We ran r2SCAN+D3(BJ) on N2S3O (Cc) and found that its volume per atom is 18 Å³/atom.
Experiment gives unstrained Ni0.75Pd0.25 (alloy, Fm-3m) a saturation moment per atom of 0.59 μB. When Ni₃Pd intermetallic (#221) (at the lattice parameters of Ni₃Fe) is calculated with PBEsol+SOC, the total magnetic moment per atom is 0.6 μB/atom.
We ran HSE06 on ZrNH (F-43m) and found that its calculated smallest valence-to-conduction band gap at the same k-point is 2.922 eV.
We ran PBEsol on VMo intermetallic (#65) and found that its density of states within about 0.4 eV of the Fermi energy is 0.904 states/eV per atom.
When Cs2MoO2S2 (C2/c) (-1.2% biaxial strain in the (001) plane) is calculated with r2SCAN, the lowest zone-centre optic mode frequency (negative when imaginary) is 26.12 1/cm, the average electronic part of the relative permittivity is 3.240 and the zero-frequency electronic refractive index (directional average) is 1.800.
When Sr₂Mg₃CdIn₂Sn₂ (#5) is calculated with PET-OMAD-S (machine-learned potential), the volume per atom is 27 Å³/atom.
We ran SOGGA on TaNb₂Au₆Ga₃ intermetallic (#65) and found that its density of states within about 0.4 eV of the Fermi energy is 0.497 states/eV per atom.
When Nb4Mn (I4/m) is calculated with HISS, the volume per atom is 17 Å³/atom.
When spinel CdGa₂O₄ is calculated with HSE06, the volume per atom is 11 Å³/atom.
When Ti₂Mo intermetallic (#12) is calculated with HSE06, the density of states within about 0.2 eV of the Fermi energy is 1.023 states/eV per atom and the mean magnitude of the group velocity on the Fermi surface is 3.357 10⁵ m/s.
When NaCaP (F-43m) is calculated with HSE06, the calculated smallest valence-to-conduction band gap at the same k-point is 2.786 eV.
We ran r2SCAN on Sb₄GaNAs₄ (#82) and found that its E_form is 0.2 eV/atom.
When MgYPd2 (Fm-3m) is calculated with r2SCAN, the E_form is -0.8 eV/atom.
When MgYAu₂ intermetallic (#225) is calculated with r2SCAN (remark: doubtful: two programs disagree under PBEsol), the ρ(300 K) is 18 μΩ-cm.
We ran r2SCAN on Sc₂Ru₂Al intermetallic (#71) (+1.6% biaxial (001) strain at constant perpendicular cell length) and found that its calculated band gap is 0.0 eV.
When CsRbBr4 (C2/m) is calculated with r2SCAN+SOC, the E_form is -1.5 eV/atom.
When RuIrNiAl₃ intermetallic (#99) is calculated with SevenNet-l3i5 (machine-learned potential), the lowest zone-centre optic mode frequency (negative when imaginary) is 78.27 1/cm.
When RuIrGeSi (Cmmm) is calculated with r2SCAN, the E_form is -0.3 eV/atom.
We ran revTPSS on CaMgSe2 (Cmcm) and found that its E_form is -1.7 eV/atom.
When Ti₃WN₂ (titanium tungsten nitride) (#44) is calculated with revTPSS (remark: doubtful: the average over energy may be far from the value at the Fermi level itself, and can even change the other way), the density of states within about 0.2 eV of the Fermi energy is 0.663 states/eV per atom.
We ran r2SCAN on YP5 (P21/m) (+0.8% uniaxial strain along [010]) and found that its calculated band gap is 0.3 eV.
We ran PBEsol on VNbC (R3m) and found that its calculated band gap is 0.0 eV.
When Ba2Al7Si (P-4m2) is calculated with r2SCAN+SOC, the calculated band gap is 0.0 eV.
When TaV₂N (tantalum vanadium nitride) (#12) is calculated with PET-OMat-S (machine-learned potential), the shear modulus (VRH average) is 104.2 GPa, the polycrystalline Young's modulus (Hill) is 271.2 GPa, the Hill-averaged Poisson ratio is 0.301, the speed of sound (longitudinal, polycrystalline) is 6.098 km s⁻¹, the polycrystalline shear wave velocity is 3.253 km s⁻¹ and the Debye temperature from elastic constants is 466.0 K.